Simulation summary

titanium trisulphide (No. 11) by revPBE+D3 -> a-axis length 4.845 Å, unit cell dimension b 3.349 Å, unit-cell parameter c 8.493 Å, unit cell parameter beta 97.47 deg; vs lab value: a = 4.948, b = 3.379, c = 8.748 Å (single crystal, single-crystal X-ray diffraction, on the paper's own axes)
GaDy$_{4}$SbS$_{9}$ (No. 41) by LAK -> a-axis length 13.632 Å, unit cell dimension b 14.065 Å, unit-cell parameter c 14.304 Å; vs lab value: a = 13.476, b = 13.81, c = 14.011 Å (293 K, diffraction, on the paper's own axes)